We ran DFT-r2SCAN on InGa₅As₅Sb (No. 156) (remark: without LO-TO splitting) and found that its highest zone-center phonon frequency is 268 cm⁻¹.

When LuNi₂Si₂ (No. 139) is calculated with PET-OMat-S (machine-learned potential) (remark: without LO-TO splitting), the highest zone-center phonon frequency is 435 cm⁻¹.

We ran HSE12 on ScPtPd₂ (No. 123) (10 GPa) (remark: without LO-TO splitting) and found that its highest zone-center phonon frequency is 236 cm⁻¹.

When Zr3SiC (Pm-3m) is calculated with DFT-r2SCAN (remark: without LO-TO splitting), the highest zone-center phonon frequency is 578 cm⁻¹.

We ran DFT-PBEsol on KClF₆ (No. 148) (+2.25% strain along [112̄0], no Poisson relaxation) (remark: without LO-TO splitting) and found that its highest zone-center phonon frequency is 584 cm⁻¹.

When Sr₂ZnO₂Br₂ (No. 12) is calculated with DFT-PBEsol (remark: without LO-TO splitting), the highest zone-center phonon frequency is 687 cm⁻¹.

When MgAgCl₃ (No. 162) (+1.2% (112̄0) biaxial strain) is calculated with DFT-PBEsol (remark: without LO-TO splitting), the highest zone-center phonon frequency is 300 cm⁻¹.

When Zr2MgIn (I4/mmm) is calculated with MACE-MPA-0 (machine-learned potential) (remark: without LO-TO splitting), the highest zone-center phonon frequency is 246 cm⁻¹.

When RhGeO₄ (No. 65) is calculated with DFT-PBEsol (remark: without LO-TO splitting), the highest zone-center phonon frequency is 794 cm⁻¹.

We ran PET-OMAD-S (machine-learned potential) on PtBiTe (Pmn21) (+2.4% uniaxial strain along [001]) (remark: without LO-TO splitting) and found that its highest zone-center phonon frequency is 157 cm⁻¹.

We ran DFT-PBEsol on Sr₃N₂ (No. 167) (remark: without LO-TO splitting) and found that its highest zone-center phonon frequency is 384 cm⁻¹.

When Ga₂AlBP₄ (No. 111) (in the unit cell of Ga₂AlBAs₄) is calculated with DFT (LDA) (remark: without LO-TO splitting), the highest zone-center phonon frequency is 501 cm⁻¹.

We ran DFT-PBEsol on ZnTlAlSe₃Te (No. 1) (remark: without LO-TO splitting) and found that its highest zone-center phonon frequency is 346 cm⁻¹.

We ran r²SCAN+D3(BJ) on VMoS4 (Pm) (on the lattice of ZrMoS4) (remark: without LO-TO splitting) and found that its highest zone-center phonon frequency is 385 cm⁻¹.

When Zr2WTiSi4 (Pm) is calculated with DFT-PBEsol (remark: without LO-TO splitting), the highest zone-center phonon frequency is 437 cm⁻¹.

When RhBiSe (No. 198) (in the unit cell of RhSbSe) is calculated with PET-MAD-S 1.6 (machine-learned potential) (remark: without LO-TO splitting), the highest zone-center phonon frequency is 243 cm⁻¹.

When FeNi₂MgN (No. 123) is calculated with DFT-HSE06 (remark: without LO-TO splitting), the highest zone-center phonon frequency is 719 cm⁻¹.

When VPbO₂ (No. 166) (+2% [11̄00] uniaxial strain) is calculated with DFT-r2SCAN (remark: without LO-TO splitting), the highest zone-center phonon frequency is 520 cm⁻¹.

When Zr₄AuAlN₂ (No. 187) is calculated with MACE-MPA-0 (machine-learned potential) (remark: without LO-TO splitting), the highest zone-center phonon frequency is 431 cm⁻¹.

When W₄MoC₄ (No. 87) (in the unit cell of Ta₄MoC₄) is calculated with DFT-r2SCAN (remark: without LO-TO splitting), the highest zone-center phonon frequency is 701 cm⁻¹.

When ordered Mg₀.₂₅Cd₀.₂₅Zn₀.₅Se₀.₅S₀.₅ (No. 5) (-0.75% (001) biaxial strain) is calculated with DFT-r2SCAN (remark: without LO-TO splitting), the highest zone-center phonon frequency is 360 cm⁻¹.

We ran PET-MAD-S 1.6 (machine-learned potential) on Ru3PtGeSi3 (P4mm) (remark: without LO-TO splitting) and found that its highest zone-center phonon frequency is 393 cm⁻¹.

We ran DFT-PBEsol on reidite (ZrSiO₄) (remark: without LO-TO splitting) and found that its highest zone-center phonon frequency is 869 cm⁻¹. When it is measured, the highest zone-centre phonon is 887 cm⁻¹ (298 K, Raman).

When Sc₂S₂Se (No. 166) is calculated with HSE06+D3 (remark: without LO-TO splitting), the highest zone-center phonon frequency is 361 cm⁻¹.